## TiVGaN (P63mc)
r2SCAN results
ρ<sub>calc</sub>: 6.16 g cm⁻³
energy above the lowest-energy combination of other phases: 29 meV per atom
energy of cohesion: 5.34 eV per atom
density of states at the Fermi level: 0.33 per eV per atom

## CaBeO2 (P3121)
r2SCAN results
bulk modulus B<sub>0</sub>: 144 GPa

## Sc<sub>2</sub>MoO<sub>6</sub> (P321)
r2SCAN results
modulus of rigidity: 71 GPa
Young modulus: 186 GPa

## Hf<sub>2</sub>CuSi<sub>4</sub> (Cmcm)
r2SCAN results
modulus of rigidity: 101 GPa
Young modulus: 244 GPa

## Dy<sub>5</sub>Ru<sub>2</sub>Bi (I4/mcm)
r2SCAN, for the best-conducting or the mean polarisation results
remark: above a zero of ε1 at 1.05 eV that is too damped to count
lowest plasmon energy for the electric field along the most conductive direction or averaged over directions: 12.99 eV

## CeRhAl<sub>4</sub>Si<sub>2</sub> (P4/mmm)
r2SCAN results
ΔH<sub>f</sub>: -0.67 eV per atom

## Cu2ZnSiTe3S (Cm)
r2SCAN results
aa component of the lattice thermal conductivity tensor at 300 K (BTE with r2SCAN force constants): 6.00 W/mK
κ<sub>ph</sub>(300 K) parallel to b from the Peierls–Boltzmann equation at the r²SCAN level: 6.44 W/mK
lattice thermal conductivity κ<sub>L</sub> in the c direction at 300 K from the phonon BTE with the r2SCAN functional: 5.80 W/mK
phonon MFP at 50% of cumulative κ<sub>L</sub> at 300 K from the Boltzmann transport equation with r2SCAN: 112.0 nm
direction-averaged phonon thermal conductivity of the isotopically pure crystal at 300 K from the Boltzmann transport equation with r2SCAN: 6.10 W/mK
four-phonon contribution to the total scattering rate of heat-carrying phonons at 300 K (BTE, r2SCAN): 12.2 %

## smithite (AgAsS<sub>2</sub>)
r2SCAN results
net spin moment: 0.00 μB/atom

## PtTeCl<sub>2</sub> (P-1)
r2SCAN+rVV10 results
atomic volume: 24.5 Å^3/atom

## alpha-lithia
HSE06 results
computed bandgap energy: 6.65 eV
lab value: optical gap = 6.6 eV (optical absorption)

## AgCd<sub>2</sub>GaSe<sub>2</sub>S<sub>2</sub>(010) surface (Cm)
r2SCAN+rVV10 results
surface energy per unit area: 0.35 J/m^2

## Nd<sub>2</sub>IrAg (P2<sub>1</sub>/m), wavelength: 300, thickness: 10
r2SCAN results
colour coordinate b*: -2
chroma C*: 2
integrated solar absorptance A<sub>sol</sub> of an optically flat surface: 44 %
visible light transmittance of a film 10 nm thick: 25 %
width of the photon-energy range with indefinite permittivity: 0.00 eV
polarization-dependent reflectance difference (300 nm): 5 points